Calculated properties

hexagonal DyHI₂ (#194), U: 5, valence: 3 by r2SCAN+U, with Dy³⁺ and U = 5 eV -> top of the occupied 4f states (r2SCAN+U) -4.1 eV, lowest empty 4f level in r2SCAN+U 2.4 eV
icosahedral boron arsenide (B₆As) by QSGW with the vertex -> vertex-corrected QSGW band gap 3.57 eV, vertex-corrected QSGW direct band gap 3.76 eV; vs experiment: band gap 3.47 eV (0 K, photoluminescence at 8-294 K); B6As (R-3m): smallest direct gap 3.46 eV (film, room-temperature spectroscopic ellipsometry)
melilite-type Ba₂ZnGe₂OS₆ by r²SCAN -> bulk elastic modulus 46 GPa
double perovskite Sr₂FeNbO₆ (#87) by r2SCAN+U -> total magnetic moment per atom 0.00 Bohr magnetons per atom
triclinic La₂₇CrIr₁₇ (#1) by r²SCAN (remark: the magnetic order is undecided) -> total magnetic moment per atom 0.00 Bohr magnetons per atom
rhombohedral Na₂Ba₂Mg₁₅ (#166), (01-15)-oriented surface by r2SCAN+rVV10 -> γ_surf 0.77 J/m²
β-GaO(OH) by G0W0@r2SCAN -> computed Eg (G0W0) 6.13 eV; vs experiment: GaO(OH) (α, orthorhombic, Pnma): optical gap 5.27 eV (direct allowed, sol-gel film on quartz annealed at 300 C, UV-VIS absorption)
LuBiO4 (P2/c) by G0W0@r2SCAN (with r2SCAN's spin-orbit coupling added) -> computed direct bandgap Eg,dir (G0W0 with SOC) 2.06 eV, computed offset of the smallest direct gap above the band gap in G0W0 with SOC 0.04 eV
orthorhombic Zr₂Cd₃In₃ (#47) by r²SCAN -> bulk elastic modulus 89 GPa
tetragonal Ta₅Nb₂ (#139), (001)-oriented surface by r²SCAN -> γ_surf 2.42 J/m²
HfGa (P4/mmm) by r2SCAN+rVV10 -> modulus of elasticity in shear 65.9 GPa, Young's modulus 168 GPa
Sc2Ti2N3 (R-3m), (10-17) surface by r²SCAN -> E_vac − EF 3.19 eV
tetragonal ZnIn₁₆Ge₇Te₃₂ (#82) by HSEsol -> formation enthalpy -0.24 eV/atom
tetragonal HfZr₄C₅ (#139), He interstitial by r²SCAN -> E_bind (single He interstitial) -4.24 eV, lattice volume expansion due to a single helium interstitial 5.2 Å3, change in the cell's net magnetic moment due to a single helium interstitial 0.00 μ_B
Ba5In2O2 (Amm2), no spin by r2SCAN+rVV10 -> V/N 32.5 Å3/atom
monoclinic Ag₂Al₂TeSe₃ (#5) by r2SCAN+rVV10 -> density ρ 5.13 g/cm^3, energy relative to the most stable decomposition products 29 meV atom⁻¹, cohesive energy of the solid 3.68 eV/atom
cubic RuZn₆ (#225) by r²SCAN -> density ρ 7.85 g/cm^3, energy relative to the most stable decomposition products -36 meV atom⁻¹, cohesive energy of the solid 2.31 eV/atom, DOS at the Fermi level 0.41 per eV per atom
monoclinic Ta₂PtSe₇ (#12) by vdW-DF3-opt2 -> density ρ 8.38 g/cm^3, DOS at the Fermi level 0.11 per eV per atom
AlTe (P-3m1) by r2SCAN+rVV10 -> formation enthalpy -0.43 eV/atom
pyrochlore Nd₂Zr₂O₇, (211)-oriented surface by r²SCAN -> γ_surf 1.80 J/m²
monoclinic Ag₂CdSnSe₂S₂ (#5) by DD-RSH-CAM with spin-orbit coupling -> computed VBM–CBM gap 1.33 eV
orthorhombic Ba₂CdSb₂ (#36), (150)-oriented surface by r2SCAN+rVV10 -> γ_surf 0.65 J/m²
Ca3PdN (Pm-3m), (221) surface by r²SCAN -> γ_surf 0.84 J/m²
rhombohedral Bi₃O₃S (#148) by HSE06 with spin-orbit coupling -> Eg(HSE06) − Eg(HSE06+SOC) 0.00 eV